SevenNet-0 (machine-learned potential) run on intermetallic Hf2CuPdAl2 in C2/m, No. 12 (remark: without LO-TO splitting) finished: highest Γ-point phonon frequency = 387 cm^-1
GGA-PBEsol run on CeCuGe (cerium copper germanide) in P63/mmc, No. 194, biaxial ε∥ = +1.6%, (0001) plane finished: magnetic moment per atom = 0.30 μB per atom; vs measured: unstrained CeCuGe (P63/mmc): saturation moment per atom 0.4 μB (powder, 4.2 K, magnetization to 35 T extrapolated to zero field)
r2SCAN+D3(BJ) run on chalcopyrite copper gallium diselenide finished: average volume per atom = 21.5 A^3/atom; vs measured: volume 21.76 Å³/atom (293 K, diffraction)
GGA-PBEsol run on Ti2PtN (titanium platinum nitride) in R-3m, No. 166 (remark: without LO-TO splitting) finished: highest Γ-point phonon frequency = 620 cm^-1
Stillinger-Weber (force field) run on Cd4S2SeTe in Cm, No. 8 finished: B0 = 54 GPa
r2SCAN+SOC run on YRu2GeAs in I4mm, No. 107 finished: electronic density of states near the Fermi level (within about 0.2 eV) = 0.344 states/eV per atom
r²SCAN run on intermetallic TiNbMoIr in F-43m, No. 216 finished: frequency of the lowest Γ-point optical mode (negative values denote imaginary frequencies) = 181.2 cm^-1
WC run on Na2InGaTe4 (sodium indium gallium telluride) in I-42m, No. 121 finished: electron effective mass = 0.13 m0